First-principles data

Calculations on iron diantimonide (FeSb₂) (space group No. 140) with r2SCAN+rVV10 yield a computed band gap of 0.0 eV. In experiments on FeSb2 (Pnnm), the band gap is 0.03 eV (single crystal, thermally activated resistivity).

With DFT (LDA), we obtain for Ni₃ZrB (space group No. 221) a density of states within about 0.2 eV of the Fermi level of 0.909 states/eV per atom.

With rMS-RPBEl, we obtain for Cd3HgO4 (space group Pm-3m) a volume of 14 Å³ per atom.

Calculations on tungsten sulfoselenide (WSeS) (space group No. 187) (2 + 2 superlattice) with r2SCAN+D3(BJ) (remark: doubtful: two programs disagree under rVV10) yield a lattice thermal conductivity along the c axis at 300 K of 1.776 W/(m K).

Calculations on Al₃In₂PAs₄ (space group No. 119) (at 8 GPa) with DFT-HSE06 yield a computed smallest direct gap of 1.906 eV.

With TM, we obtain for yttrium orthoaluminate (YAlO₃) (space group No. 148) a volume of 11 Å³ per atom. In experiments on YAlO3 (P63/mmc), the volume is 12.34 Å³/atom (diffraction).

Calculations on Ba2SrH3O3Br3 (space group R3) (-1% uniaxial strain along [11-20]) with DFT-PBEsol yield a static dielectric constant of 10.

Calculations on Zn₅Ti (space group No. 10) with vdW-DF3-opt1 yield a density of states within about 0.4 eV of the Fermi level of 0.455 states/eV per atom.

Calculations on scheelite-type BaWO4 (space group I41/a) (started as I41/a) with DFT-r2SCAN yield a lattice constant a of 5.653 Å, a lattice constant c of 12.66 Å, a density of 6.323 g/cm³, a mean distance to the nearest neighbour of 1.952 Å and a shortest distance from W to another atom of 1.794 Å. Experimentally, it has a = 5.61, c = 12.71 Å and a density of 6.35 g/cm³ (tetragonal).

With DFT-HSE06, we obtain for YAg₂NaCl₆ (space group No. 148) a computed smallest direct gap of 4.772 eV.

With DFT-HSE06, we obtain for Mn₂NiSr (space group No. 160) (remark: not the ground state) a density of states within about 0.2 eV of the Fermi level of 0.476 states/eV per atom, a spin polarisation near the Fermi level of -28.22 % and a largest spin moment on one atom of 4.374 μB.

With DFT-PBEsol, we obtain for PbGe₂ (space group No. 8) a density of states within about 0.4 eV of the Fermi level of 0.137 states/eV per atom.

Calculations on AlBN₂ (space group No. 8) (-0.5% biaxial strain in the (010) plane) with DFT (LDA) yield a computed smallest direct gap of 3.073 eV.

With DFT-PBEsol, we obtain for TiSi₂C₃ (space group No. 156) (at 15 GPa) (remark: without LO-TO splitting) a highest zone-center phonon of 937 cm⁻¹.

With MEAM (force field), we obtain for Si₇C (space group No. 25) (-1.6% uniaxial strain along [100]) an energy relative to the unstrained cell of 2.305 meV/atom and a uniaxial stress, positive in tension of -2.606 GPa.

Calculations on CsCl₂ (space group No. 139) (-1.5% uniaxial strain along [100], other dimensions held) with MACE-MPA-0 (machine-learned potential) yield an energy relative to the unstrained cell of 0.493 meV/atom and a uniaxial stress, positive in tension of -0.239 GPa.